First-principles data

Calculations on BiSbTe3 in Pmc2_1 with HSE06@PBE yield a calculated band gap of 0.70 eV. With PBEsol, we obtain for CaGa2 in P6_3/mmc (+2% equibiaxial strain in (0001)) (remark: without LO-TO splitting) a highest zone-center phonon of 236 cm⁻¹. Calculations on Sc3Ti2N3O4 in I-4m2 with SevenNet-l3i5 (machine-learned potential) yield a volume of 11.4 Å³ per atom. Calculations on ZrSi3O8 in Fmm2 with PBE (remark: doubtful: it includes the strain energy of another functional's geometry) yield a formation energy of -2.81 eV per atom. With LDA, we obtain for Bi2SSeTe in R3m a hole mass (harmonic mean over directions) of 0.179 m_e. Experiment gives SiO2 (P6222) a volume of 13.23 Å³/atom (diffraction). With Tersoff (force field), we obtain for silicon dioxide in P6_222 a volume of 14.3 Å³ per atom. Calculations on InTl4AlSb6 in Cm with PBE yield a formation energy of 0.05 eV per atom. Measurements on unstrained InGaO3 (P63/mmc) find a volume of 11.42 Å³/atom (diffraction). With PET-OMAD-S (machine-learned potential), we obtain for beta-InGaO3 (-1.6% equibiaxial strain in (001)) a volume of 12.1 Å³ per atom. With PBE, we obtain for SnCuS2 in P4mm (under 2 GPa) a density of states within about 0.4 eV of the Fermi level of 0.369 states/eV per atom. With r2SCAN, we obtain for GaGeInO4 in R3m (remark: doubtful: the cell is unstable against strain in DFT) an elastic constant C11 of 160.0 GPa, an elastic constant C12 of 83.53 GPa, an elastic constant C13 of 61.34 GPa, an elastic constant C33 of 80.63 GPa and an elastic constant C44 of -53.88 GPa. Measurements on BaRuO3 (R-3m) find a volume of 13.78 Å³/atom (diffraction). With PET-OMat-S (machine-learned potential), we obtain for 3C-barium ruthenate a volume of 13.3 Å³ per atom. Calculations on FeNiO2 in P4/mmm with PBE yield a magnetic moment of 1.50 μB per atom. Calculations on Hg2STe in P-4m2 (uniaxially strained by +1.5% along [001]) with PBEsol yield a mean transverse strain of -0.619 %. With r2SCAN, we obtain for MnFe2Pt9 in P4/mmm (remark: doubtful: it includes the strain energy of another functional's geometry) a formation energy of -0.37 eV per atom. Calculations on Ba3ZrSn2O9 in Cmmm (-0.75% equibiaxial strain in (001)) with PBE yield an electron effective mass of 0.30 electron masses. With PET-MAD-S 1.6+D3(BJ) (machine-learned potential), we obtain for a sheet of WSTe (biaxial strain ε∥ = +1%) (remark: without LO-TO splitting) a highest zone-center phonon of 376 cm⁻¹.